Computed values

Q: What does DFT (r2SCAN) give for the (2-1-12) surface plane of trigonal Ge1 O6 Sr1 Te1 in P312?
A: The surface energy is 1.0 J/m².

Q: What does DFT (r2SCAN) give for the (111) surface plane of cubic Cd1 N1 Zr3 in Pm-3m?
A: The surface energy is 1.9 J/m².

Q: What does r2SCAN+rVV10 give for trigonal Ge1 Na1 Sb1 Te3 in P3m1?
A: The shear modulus is 23 GPa and the Young's modulus is 58 GPa.

Q: What does r2SCAN+rVV10 give for the (001) surface plane of orthorhombic Be1 P2 Zr3 in Pnma?
A: The surface energy is 2.1 J/m².

Task: estimate the r2SCAN+rVV10 result for tetragonal Bi4Ti3O12.
Answer: volume 12 Å³ per atom
Measurements on Bi4Ti3O12 (Fmmm) find a volume of 12.97 Å³/atom (diffraction).

Task: estimate the G0W0@r2SCAN result for sinoite (Si2ON2).
Answer: calculated excess of the least direct gap over the band gap by G0W0, before the exciton 0.00 eV

Task: estimate the r2SCAN+rVV10 result for tetragonal Ni2 Sn1 Tb2 in P4/mbm.
Answer: bulk modulus 97 GPa

Task: estimate the r2SCAN+rVV10 result for orthorhombic In3 Mg3 Y2 in Pmmm.
Answer: formation energy -0.4 eV per atom

Q: What does r2SCAN+rVV10 give for tetragonal In1 O8 P2 Y1 in I-4m2?
A: The volume is 11 Å³ per atom.

Task: estimate the DFT (r2SCAN) result for orthorhombic In9 Rh4 Y11 in Cmmm.
Answer: surface energy of the lowest termination of the easiest face 1.01 J/m²

Q: What does DFT (r2SCAN) give for hexagonal Mg12 Pt7 Sr2 in P-6?
A: The formation energy is -0.8 eV per atom.

Q: What does hybrid DFT (HSE06) give for orpiment (As2S3) in P21/c?
A: The calculated band gap is 2.7 eV.
When As2S3 (P21/c) is measured, the band gap is 2.5 eV (monoclinic).

Task: estimate the r2SCAN+rVV10 result for hexagonal close-packed Re.
Answer: density 21.19 g/cm³, cohesive energy 8.00 eV/atom and states at Fermi level 0.706 per eV per atom
Experimentally, it has a density of 21.232 g/cm³ and a cohesive energy of 186.1 kcal/mol (heat of atomization).

Q: What does DFT (r2SCAN) give for the Co_i defect in tetragonal Fe2 Pt1 in I41/amd (remark: with the framework broken)?
A: The binding energy of one added Co atom is -1.97 eV.

Task: estimate the DFT (r2SCAN) result for tetragonal Al2 Cu4 Y1 in I4/mmm.
Answer: spin polarisation of the current, negative for the minority spin 0.00 %, lowest plasma frequency of any direction 4.53 eV, highest plasma frequency of any direction 5.02 eV, resistivity times mean free path 13.6 10⁻¹⁶ Ω m², resistivity times mean free path, along the best axis 13.0 10⁻¹⁶ Ω m² and resistivity times mean free path, along the worst axis 14.8 10⁻¹⁶ Ω m²

Task: estimate the hybrid DFT (HSE06) result for orthorhombic Ag3 Cs1 Er2 Te5 in Cmcm (remark: 4f levels left out).
Answer: calculated band gap 1.7 eV